Simulation summary

| Formula | Symmetry | Case | Theory | Cell volume per atom [Å^3/atom] | experiment |
|---|---|---|---|---|---|
| Ga$_5$AlN$_6$ | P3m1 | -1.2% biaxial strain in the (10-10) plane | GFN1-xTB (tight binding) | 12.7 | - |
| baddeleyite-type HfO$_2$ | - | - | SevenNet-0 (machine-learned potential) | 11.6 | volume 11.53 Å³/atom (diffraction) |
| Mg$_4$MnO$_5$ | I4/mmm | -2% biaxial strain in the (001) plane | rigid-ion Morse (force field) | 9.6 | - |
| ordered InP$_{0.25}$As$_{0.75}$ | R3m | -2.4% uniaxial strain along [11-20] | MACE-MPA-0 (machine-learned potential) | 28.6 | - |